| crystal | symmetry | system | functional | cell volume per atom [Å³/atom] | lab value |
|---|---|---|---|---|---|
| BFeNi | #46 | +1.2% biaxial strain in the (001) plane | PBEsol | 9 | - |
| GaGe2Se5Y | #156 | - | rVV10 | 25 | - |
| Se | C2/m | at 1 GPa | PBE | 23 | Se (P21/c) at ambient pressure: volume = 30.28 Å³/atom (diffraction) |
| NV | #186 | - | PBE | 11 | NV (Fm-3m): volume = 8.79 Å³/atom (diffraction) |